First-principles data

Within PBE0@PBE, a two-dimensional (2D) nanosheet of Ga1 In1 Se2 (P3m1, #156) (1 layer) (remark: doubtful) is found to have an electron affinity of 3.6 eV.
Within DFT-PBE, a (11-20)-oriented slab of Al1 N2 Sc1 (about 8 Å thick ({110} on the underlying cubic axes)) is found to have an electron affinity of 3.0 eV.
Within DFT-PBE, the (111) surface plane of strontiofluorite (SrF2) (6.8 Å film) is found to have an electron affinity of 1.4 eV.
Within DFT-PBEsol, Au1 Cu1 In2 O4(010) (C2/m, #12) (8.3 Å film) is found to have an electron affinity of 4.4 eV.
Within PBE+D3, the (010) surface of demicheleite-(I) (BiSI) (Pnma) (4.2 Å film) is found to have an electron affinity of 3.8 eV. In experiments on BiSI (Pnma), the electron affinity is 4.3 eV (film, nanostructure, UPS ionisation energy minus optical gap).
chalcopyrite CuAlS2(110) (3.8 Å film) was studied in DFT-PBE, where its electron affinity equals 3.3 eV.
Within DFT (r2SCAN), Cd2 Mg1 Se1 Te2(11-20) (P3m1, #156) (4.5 Å film) is found to have an electron affinity of 3.2 eV.
The (010) surface of cotunnite (PbCl2) (Pnma) (6.7 Å film) was studied in DFT (LDA), where its electron affinity equals 4.6 eV.
Within DFT (r2SCAN), Ge1 Si3(11-20) (R3m, #160) (3.9 Å film, hydrogen-capped) is found to have an electron affinity of 2.8 eV.
Within DFT-PBE, the (010) surface of RbAlO2 (Pna21) (11.9 Å film) is found to have an electron affinity of 1.7 eV.
The (100) surface of SrAgSeF (P4/nmm) (6.3 Å film) was studied in DFT-PBEsol, where its electron affinity equals 3.1 eV.
diamond cubic Si(001) (Fd-3m, #227) (14.9 Å film, hydrogen-capped) was studied in DFT (LDA), where its electron affinity equals 4.2 eV.
Within DFT (LDA), Ba1 Br1 Cu1 O2 Sr1(11-20) (R3m, #160) (4.1 Å film) is found to have an electron affinity of 1.8 eV.
Within WC, zinc-blende SiGe(110) (7.9 Å film, hydrogen-capped) is found to have an electron affinity of 3.4 eV.
t-ZrO2(100) (5.4 Å film) was studied in revPBE, where its electron affinity equals 2.1 eV. Experimentally, ZrO2 (phase not stated) has an electron affinity of 2.4 eV.
Within DFT-PBE, a sheet of WMoS4 (Pm) (2 layers) (remark: doubtful) is found to have an electron affinity of 4.1 eV.
Pb4 Se5 Sn1(100) (I4/mmm, #139) (8.5 Å film) was studied in DFT-PBE, where its electron affinity equals 3.5 eV.
Se2 Zr1(100) (P21/c, #14) (19.2 Å film) was studied in DFT-PBEsol, where its electron affinity equals 5.3 eV. In the lab, Se2 Zr1 (P-3m1) shows an electron affinity of 5.02 eV ((001) face, photoemission threshold minus known band gap).
Li2 Mg1 Pb1(0001) (P63/mmc, #194) (4.3 Å film) was studied in DFT-PBEsol, where its electron affinity equals 2.6 eV.
Within DFT (r2SCAN), a sheet of WS3 (P4/ncc) (1 layer) is found to have an electron affinity of 4.7 eV.
Within RPBE, As2 O6 Pb1(11-20) (P-31m, #162) (7.5 Å film) is found to have an electron affinity of 4.2 eV.
CuPt-ordered InAlP2(11-20) (8.0 Å film) was studied in DFT-PBEsol, where its electron affinity equals 4.2 eV.
wurtzite CdTe(10-10) (11.8 Å film) was studied in HSE06@PBE, where its electron affinity equals 3.6 eV. Experimentally, CdTe (F-43m) has an electron affinity of 4.4 eV (approximate value).
Al1 Ga2 Li3 S3 Se3(010) (Cm, #8) (11.0 Å film) was studied in DFT-PBEsol, where its electron affinity equals 3.8 eV.